First-principles data

Within PBEsol, ilmenite-type MnSnO3 in R-3 (at 12 GPa) is found to have a magnetic moment of 0.00 μB per atom.

Within PBE, NiO2 in Fd-3m (-3% biaxial strain in the (001) plane) is found to have a density of 4.885 g/cm³, a mean distance to the nearest neighbour of 1.871 Å, a shortest distance from O to its first shell of neighbours of 1.871 Å, a longest distance from O to its first shell of neighbours of 1.893 Å and a strain normal to the (001) plane of 2.997 %.

Re2W2Se7Te in Pm was studied in PBE+D3(BJ), where its shortest distance from Se to its first shell of neighbours equals 2.477 Å and its longest distance from Se to its first shell of neighbours equals 2.587 Å.

rhombohedral barium titanate (+3% biaxial strain in the (0001) plane, other dimensions held) was studied in rigid-ion Morse (force field) (remark: doubtful), where its energy relative to the unstrained cell equals 27.23 meV/atom and its mean in-plane stress, positive in tension equals 10.56 GPa.

Within PBE, Ga3AsSb2 in Imm2 (-2.4% uniaxial strain along [100]) (remark: without LO-TO splitting) is found to have a highest zone-center phonon of 240 cm⁻¹.

PtNa2H4 in I4/mmm was studied in PBEsol, where its bulk modulus equals 26 GPa.

Within PET-MAD-S 1.6 (machine-learned potential), 211 MAX phase AlNb2C is found to have a volume of 14.5 Å³ per atom.

Within PBE, In2MgGeO6 in P-6m2 (at 16 GPa) is found to have a volume of 11.2 Å³ per atom.

Within LDA, InAuP2 in P-4m2 is found to have a density of states within about 0.2 eV of the Fermi level of 0.215 states/eV per atom and a mean Fermi velocity of 6.599 10⁵ m/s.

Within PBEsol, Si3C2Sn in I-4m2 (at 5 GPa) is found to have a density of states within about 0.2 eV of the Fermi level of 0.261 states/eV per atom.

Within PBE0@PBE, InAlO3 in R-3c is found to have a calculated band gap of 4.18 eV.

Within PBE, Ni6InAs in P4/mmm (-1.2% biaxial strain in the (100) plane) (remark: doubtful) is found to have a density of states within about 0.2 eV of the Fermi level of 0.619 states/eV per atom.

Ba2ZrTiO6 in Fm-3m was studied in SevenNet-0+D3(BJ) (machine-learned potential), where its formation energy equals -3.29 eV per atom.

ordered Al0.75In0.25N in Amm2 (Ima2 order) was studied in SevenNet-l3i5+D3(BJ) (machine-learned potential), where its energy relative to the P-43m order equals 27.41 meV/atom.

Within r²SCAN, α-lithium nitride is found to have a volume of 10.9 Å³ per atom. Experimentally, Li3N (P6/mmm) has a volume of 11.36 Å³/atom (diffraction).

Within r²SCAN, Ga2Co2Bi2O9 in Pbam is found to have a largest spin moment on one atom of 0.000 μB.

AlInYN3 in Imm2 (at 16 GPa) was studied in GLLB-SC, where its calculated band gap equals 3.29 eV.

Within PET-OMat-S (machine-learned potential), Sb3NTe3 in P-62m is found to have a volume of 32.4 Å³ per atom.

Within PBE, titanium(III) oxide (Ti2O3) in R-3m (at 3 GPa) (remark: doubtful) is found to have a mean electronic relative permittivity of 4.936. Measurements on Ti2O3 (R-3c) at ambient pressure find an electronic permittivity of 27.7 (along c, IR reflectance oscillator fit).

Within PBEsol, BiGa3Tl3Li in P4mm (remark: doubtful) is found to have a density of states within about 0.2 eV of the Fermi level of 0.264 states/eV per atom.

Within PBE+D3(BJ), NaMgAs in P4/nmm (+2.4% biaxial strain in the (001) plane) is found to have a lowest optical phonon at the zone centre (negative if imaginary) of 94.87 cm⁻¹.

Within vdW-DF2, diamond cubic tin is found to have a calculated band gap of 0.00 eV. In the lab, it shows a band gap of 0.0 eV (α, 300 K).

silver indium sulfide (AgInS2) in I-42d (on the lattice of AgInSe2) was studied in LDA (remark: without LO-TO splitting), where its highest zone-center phonon equals 269 cm⁻¹.

Within r²SCAN, Ni2Pt2GeSi3 in P4mm (+1% biaxial strain in the (001) plane) is found to have a density of states within about 0.2 eV of the Fermi level of 0.257 states/eV per atom.

Al8CuNi6Pt in Pmmm (-0.5% uniaxial strain along [001]) was studied in LDA, where its lattice constant a equals 2.868 Å, its lattice constant b equals 5.741 Å, its lattice constant c equals 11.57 Å, its density equals 7.209 g/cm³, its mean distance to the nearest neighbour equals 2.471 Å and its shortest distance from Ni to its first shell of neighbours equals 2.443 Å.

ZnPb2SeTe2 in P3m1 was studied in PET-OMat-S (machine-learned potential), where its volume equals 31.3 Å³ per atom.

ordered InP0.625Sb0.375 in Pm was studied in PET-MAD-S 1.6 (machine-learned potential), where its formation energy equals -0.27 eV per atom.

YAs3O8 in Cm was studied in MACE-MPA-0 (machine-learned potential), where its shear modulus (Hill average) equals 72.38 GPa, its Young's modulus (Hill average) equals 161.9 GPa, its Poisson's ratio (Hill average) equals 0.119, its longitudinal speed of sound in a polycrystal equals 5.622 km/s, its transverse speed of sound in a polycrystal equals 3.698 km/s and its elastic Debye temperature equals 533.4 K.

Within PBEsol, Sn3GeO8 in Cmmm is found to have an electron effective mass of 0.18 electron masses.

Within PBE, PdTe2 in P-3m1 is found to have a volume of 25.3 Å³ per atom. When PdTe2 (P-3m1) is measured, the volume is 23.90 Å³/atom (113 K, diffraction).

Within PBE, SnZn2GeO6 in R3 is found to have a formation energy of -1.47 eV per atom.

TiSnVSe6 in P3m1 was studied in LDA, where its magnetic moment equals 0.12 μB per atom.